Computed values

Within SevenNet-0+D3(BJ) (machine-learned potential), La3AuO6 (P2/m) is found to have a lowest ω_opt(Γ) (< 0 if imaginary) of 54.60 cm^-1.
InN (F-43m) (at 15 GPa) was studied in TM, where its cell volume per atom equals 14.3 Å³ per atom. When InN (P63mc) at ambient pressure is measured, the volume is 15.39 Å³/atom (diffraction).
LiMgCu12Al2 (Imm2) (-0.8% (010) biaxial strain) was studied in PBEsol, where its cell volume per atom equals 12.0 Å³ per atom.
Within HSE06+D3, AsNS2Cl6 (Immm) is found to have a density ρ of 2.348 g/cm^3, a mean nearest-neighbour distance of 2.015 angstrom, a length of lattice vector a of 7.059 angstrom, a unit-cell edge length b of 7.819 angstrom, a lattice parameter c of 9.372 angstrom and a mean bond length between the As site and its 6 nearest neighbours of 2.248 angstrom.
Cd3Be3SSe5 (Cm) was studied in TM (remark: doubtful: it includes the strain energy of another functional's geometry), where its ΔE_f equals -0.59 eV/atom.
Within r²SCAN+rVV10, VPt2S6 (R-3) (ferromagnetic (10-10) planes stacked antiferromagnetically) is found to have a largest atomic spin magnetic moment of 1.184 μB.
NiTa2Cl12 (P-1) (-1.2% strain applied along the [100] axis) was studied in r²SCAN+rVV10, where its cell volume per atom equals 23.2 Å³ per atom.
CdMnSe2 (Cm) was studied in mBJ, where its net magnetic moment μ equals 0.00 μB per atom.
Within CHGNet 0.3.0 (machine-learned potential), Sc2VAsO8 (I-4) (remark: without LO-TO splitting) is found to have a maximum zone-center phonon frequency (no LO-TO splitting) of 766 cm^-1.
ordered W0.5Mo0.5S0.5Se1.5 (C2/m) was studied in r²SCAN+D3(BJ), where its harmonic mean of the directional hole effective masses equals 0.894 m_e.
C2N4O4S3 (C2/c) was studied in r²SCAN+D3(BJ), where its length of lattice vector a equals 13.78 angstrom, its unit-cell edge length b equals 8.434 angstrom, its lattice parameter c equals 8.393 angstrom, its density ρ equals 2.058 g/cm^3, its mean nearest-neighbour distance equals 1.378 angstrom and its conventional-cell β equals 127.4 °. Experimentally, it has b = 8.436 Å (single crystal, 293 K, single-crystal X-ray diffraction, on the paper's own axes).
Within PET-OMat-S (machine-learned potential), Pd3Se2 (Cmcm) is found to have a bulk elastic modulus of 113 GPa.
C8H10BrNO (P-1) was studied in LDA (remark: doubtful), where its harmonic mean of the directional hole effective masses equals 5.832 m_e.
Within PBEsol, CrGaB2O6 (R-3) is found to have a net magnetic moment μ of 0.30 μB per atom.
Within r²SCAN, La6As2SbBi3 (C2/m) (+2% (010) biaxial strain) is found to have a longest Bi–neighbour distance in the first coordination sphere of 3.397 angstrom and an out-of-plane strain ε_⊥ for the (010) orientation of -1.397 %.
InAl3PAs3 (Pmm2) (-2.4% uniaxial strain along [001], other dimensions held) was studied in GLLB-SC, where its calculated bandgap equals 2.29 eV.